[a photodiode's simulation (drift-diffusion, with HSE06's gap and carriers and r2SCAN+rVV10's spectrum)] HgAsP (R3m) (remark: for evenly absorbed light, since the calculation absorbs none): photodiode 3 dB bandwidth = 6.99 GHz, saturation photocurrent per unit area = 1205.8 A/cm²
[DFT-r2SCAN] SmPd5Ag2 (I4/mmm): mass density = 11.02 g/cc, energy relative to competing phases = 11 meV/atom, total density of states (TDOS) at EF = 0.27 per eV per atom
[r2SCAN+rVV10] Bi3SbS6 (R-3m): theoretical bandgap energy = 0.71 eV
[DFT-r2SCAN] (221) Hf2TaAl surface (Cmcm): workfunction = 4.25 eV
[DFT-r2SCAN] (001) Li2MgGa surface (P4/nmm): surface energy = 0.80 J/m²
[DFT-r2SCAN] Si3As4 (P21/m): E_form = -0.07 eV/atom
[r2SCAN+U] Mg15CoO16 (P4/mmm): mass density = 3.78 g/cc, energy relative to competing phases = 0 meV/atom
[r2SCAN+rVV10] WS2 (Pnnm): volume per atom = 16.9 A^3/atom; vs experiment: WS2 (R3m): volume 17.74 Å³/atom (diffraction)
[DFT-PBEsol] (0001) Nb4BAs3 surface (P63/mmc): surface energy = 2.50 J/m²
[DD-r2SCANH with spin-orbit coupling] Mg2Pt3O8 (C2/m): bandgap difference (lowest direct − fundamental, DD-r2SCANH) = 0.11 eV
[DFT-r2SCAN] SrRh2O4 (P21/m): shear modulus of elasticity = 52 GPa, modulus of elasticity in tension = 138 GPa
[Meep, on r2SCAN+rVV10] RhPdIn2 (P4/mmm): contrast of the reticle's dense line/space pattern = 96.7 %, two-pitch best-focus delta of the mask = 5.8 nm
[r2SCAN+rVV10] In2Se2S (P61): pressure derivative of the average refractive index (dn/dP) = 43.47 10⁻³ per GPa, largest stress-optical coefficient = 21.26 per TPa, maximum acousto-optic figure of merit M2 for longitudinal waves = 79.70 10⁻¹⁵ s³/kg, maximum Brillouin figure of merit n⁷p²/(ρv) = 1729.8 10⁻⁹ m² s/kg
[DFT-r2SCAN] TiTa2Nb3Sn2 (C2): volume per atom = 18.5 A^3/atom
[a model fitted to full electron-phonon transport (PBEsol, on bands fitted to HSE06's, with spin-orbit coupling)] ordered Cd0.25Zn0.75Te (I-42m), carriers: electrons: optimal orientation-averaged n-type S²σ from a model fitted to full e-ph matrix elements = 8.7 μW/(cm K²)
[DFT-r2SCAN] ZrSnN2 (R3m): shear modulus of elasticity = 27 GPa, modulus of elasticity in tension = 68 GPa